rhombohedral C60 polymer (C) | r2SCAN+rVV10 | bulk elastic modulus 56 GPa; vs measured: C (diamond, Fd-3m): bulk modulus = 442 GPa (ultrasonic measurement)
CuZr2S4 (Fd-3m) | r2SCAN | bulk elastic modulus 94 GPa
cubic Fe2GeO4 (Fd-3m, no. 227) | r2SCAN+U | bulk elastic modulus 186 GPa; vs measured: bulk modulus = 196 GPa
tetragonal BaMnBiF (P4/nmm, no. 129) | r2SCAN | bulk elastic modulus 42 GPa
Zr4GeSi3 (P21/m) | r2SCAN | bulk elastic modulus 145 GPa
orthorhombic Nb3GaSi (Cmmm, no. 65) | r2SCAN | bulk elastic modulus 191 GPa
monoclinic Mg2GaSbN4 (Pc, no. 7) | r2SCAN | bulk elastic modulus 142 GPa
trigonal HfS2 (P-3m1, no. 164) | r2SCAN | bulk elastic modulus 28 GPa; vs measured: bulk modulus = 31.9 GPa
B2 PtAl (Pm-3m, no. 221) | r2SCAN | bulk elastic modulus 205 GPa
Pt2Mo-type MoNi2 | r2SCAN+rVV10 | bulk elastic modulus 264 GPa
Cr2GaC MAX phase | PBEsol | bulk elastic modulus 194 GPa; vs measured: bulk modulus = 188 GPa (powder, synchrotron XRD in a diamond anvil cell to 50 GPa)
triclinic Ca4RhIn (P-1, no. 2) | r2SCAN | bulk elastic modulus 30 GPa